DFT-PBE run on Ni3S2 (R32), (0001) surface, 9.3 Å film finished: work function = 5.2 eV
DFT-PBE run on 2-manganese tetraphosphide(010) surface, 10.8 Å thick film (remark: doubtful) finished: work function = 5.2 eV
DFT-r2SCAN run on Ni2CoSi6(100) surface (#71), 7.6 Å thick film finished: work function = 5.0 eV
rev-vdW-DF2 run on manganese phosphorus trisulfide (MnPS3) (#12), 2D sheet, 1L nanosheet (remark: not the ground state) finished: work function = 5.4 eV [experimental value: MnPS3 (layered MPS3 structure, C2/m): work function = 5.45 eV (few layers, 13 layers, (001) face, ARPES secondary electron cutoff)]
DFT-PBE run on SnGa(10-10) surface (#194), 7.6 Å thick film finished: work function = 4.1 eV
DFT (LDA) run on WPCl, neutral W-on-P antisite in a sheet, 36-atom cell (remark: doubtful) finished: work function = 5.6 eV
DFT-PBE run on Ga2PAs (C2/m), (110) surface, 7.6 Å film finished: work function = 5.1 eV
DFT-PBEsol run on WTaGe2Si2, (100) slab, film thickness ~8 Å, plane indexed on the ordered lattice, C replacing the outermost Ge atoms finished: work function = 4.6 eV
DFT (LDA) run on VSeTe (P-3m1), sheet, 1 layer (remark: doubtful) finished: work function = 5.5 eV
DFT-r2SCAN run on MoW2Ta(010) surface (#35), 11.3 Å thick film finished: work function = 4.8 eV
RPBE run on ReRu3 (P63/mmc), (0001) surface, 8.7 Å film finished: work function = 4.5 eV
DFT (LDA) run on Fe2RbAs2(101) surface (#139), 10.7 Å thick film finished: work function = 4.2 eV
DFT-PBEsol run on L12 hafnium trialuminide(111) surface (#221), 7.0 Å thick film finished: work function = 4.5 eV
WC run on rock-salt indium nitride(001) surface (#225), 9.3 Å thick film finished: work function = 4.3 eV
rev-vdW-DF2 run on Tc2NbTa, (110) slab, ~9 Å thick finished: work function = 4.9 eV
WC run on VTaC(11-20) surface (#156), 4.5 Å thick film finished: work function = 3.4 eV